rutile GeO2 [P42/mnm], (100) surface plane, 11.1 Å thick layer by DFT (PBEsol) -> valence band maximum below the vacuum level 8.3 eV
HgZn2SeTe2 [P3m1], (11-20) surface plane, 8.6 Å thick layer by DFT (PBE) -> valence band maximum below the vacuum level 5.1 eV
SiS2, film, in (110) orientation,, thickness ≈ 14 Å by HSE06 hybrid DFT -> valence band maximum below the vacuum level 7.5 eV
Sn2S3Se [Pm], free-standing 2D crystal, 3 ML by HSE06 hybrid DFT (remark: doubtful) -> valence band maximum below the vacuum level 6.7 eV
alpha-GeSe [Pnma], free-standing 2D crystal, 2 ML by r²SCAN+rVV10 -> valence band maximum below the vacuum level 4.7 eV [experimental value: GeSe (orthorhombic layered, Pnma): ionisation energy 5.48 eV (XPS)]
SiSn [Imm2], (010) surface plane, 11.1-Å-thick slab passivated with hydrogen by SCAN -> valence band maximum below the vacuum level 4.7 eV
CsRbCu2O4 [Amm2], (010) surface plane, 7.6 Å thick layer by rSCAN -> valence band maximum below the vacuum level 4.0 eV
Sb2SeTe2 [R3m], free-standing 2D crystal, 1 monolayer by RPBE+D3(BJ) (remark: doubtful) -> valence band maximum below the vacuum level 4.8 eV